Simulation summary

MS2 run on Ca3 O6 W1 in P21/c, #14, under uniaxial strain of +2.4% in the [100] direction, other dimensions fixed finished: calculated Eg^dir = 3.430 eV
DFT-r2SCAN run on wurtzite-derived Mg2PN3, -2.4% axial strain in the [010] direction finished: calculated Eg^dir = 5.088 eV
vdW-DF-C09 run on As4 K1 N3 O6 in P6/mmm, #191 finished: calculated Eg^dir = 3.327 eV
DFT (LDA) run on ordered In0.75Ga0.25Se0.75S0.25 in Cm, #8, +1% (100) biaxial strain finished: calculated Eg^dir = 0.333 eV
DFT (LDA) run on ordered CdSn0.5Ge0.5S3 in R3, #146, constrained to the Zn2SnGeS6 lattice finished: calculated Eg^dir = 0.377 eV
DFT-HSE06 run on Na3AsS4 in Pmn21, on the lattice of Ag3AsS4 finished: calculated Eg^dir = 3.082 eV
mBEEF run on Ca1 H2 in Fm-3m, #225 finished: calculated Eg^dir = 3.707 eV
SCAN+rVV10 run on Al4 Sb2 Se1 Sn1 in I-42m, #121, constrained to the Ga4SnSb2Se lattice finished: calculated Eg^dir = 1.199 eV
M06-SX run on F6 Mo1 Ni1 in R-3, #148, under uniaxial strain of +2.4% in the [0001] direction, other dimensions fixed finished: calculated Eg^dir = 2.947 eV, largest atomic spin magnetic moment = 1.835 μB
HISS run on C4H12I4N2 in P-1, #2 finished: calculated Eg^dir = 3.256 eV, mh* (harmonic average over directions) = 1.344 m_e
DFT-r2SCAN run on Mg3 Nb6 O11 in P-3m1, #164, +1.5% (10-10) biaxial strain finished: calculated Eg^dir = 0.916 eV
DFT-HSE06 run on chalcopyrite AgGaS2 in I-42d, -1.6% biaxial strain in the (110) plane finished: calculated Eg^dir = 2.333 eV, mh* (harmonic average over directions) = 0.583 m_e, mean in-plane stress σ∥ (positive = tensile) = -1.707 GPa [experiment: unstrained AgGaS2 (I-42d): band gap = 2.73 eV (direct)]
DD-r2SCANH run on F3 P1 S1 in Pmn21, #31, pressurized to 2 GPa finished: calculated Eg^dir = 8.610 eV
DSH run on O2 Sr1 Zn1 in R-3m, #166, -2% (10-10) biaxial strain finished: calculated Eg^dir = 5.909 eV [experiment: O2 Sr1 Zn1 (Pnma): band gap = 3.95 eV (nanostructure, optical absorption edge)]
DFT-HSE06 run on InS in Pnnm finished: calculated Eg^dir = 2.675 eV, mh* (harmonic average over directions) = 0.674 m_e [experiment: smallest direct gap = 2.58 eV (orthorhombic, single crystal, 10 K, optical absorption)]
DFT-r2SCAN run on ordered Sn0.5Ge0.5O2 in Cmmm, #65, biaxially strained by +2.4% in the (100) plane, cell otherwise fixed finished: calculated Eg^dir = 1.215 eV
GW (G₀W₀@r2SCAN) run on ordered HfSn0.5Ge0.5O4 in Cmmm, #65, constrained to the Hf2TiGeO8 lattice finished: calculated Eg^dir = 4.339 eV
DFT (LDA) run on 2H-WTe2 in P63/mmc, #194 finished: calculated Eg^dir = 1.108 eV
HSE06+D3(BJ) run on F1 O1 Sc1 in Pmmn, #59 finished: calculated Eg^dir = 6.518 eV
HISS+SOC run on ordered WS1.5Se0.5 in R3m, #160, ordered R3m structure with 5% unlike-atom pairs finished: calculated Eg^dir = 1.902 eV
DFT-r2SCAN run on β-Li3TaO4, -1% axial strain in the [100] direction finished: calculated Eg^dir = 5.141 eV [experiment: unstrained Li3TaO4 (C2/c): smallest direct gap = 4.85 eV (diffuse reflectance)]
PBEsol0 run on ordered In0.5Ga0.5As in P3m1, #156, +0.8% (10-10) biaxial strain finished: calculated Eg^dir = 0.955 eV [experiment: In0.5Ga0.5As (alloy, F-43m): band gap = 0.72 eV (polycrystal, 300 K, direct, n = 5e16 to 2.5e18 cm-3, photoconductivity)]
DD-r2SCANH run on C12H10Cl2ZnN2O4 in P-1, on the lattice of C12H10Cl2HgN2O4 finished: calculated Eg^dir = 5.806 eV
evGW0@r2SCAN run on Ti2ZrSnS8 in P2/m finished: calculated Eg^dir = 1.544 eV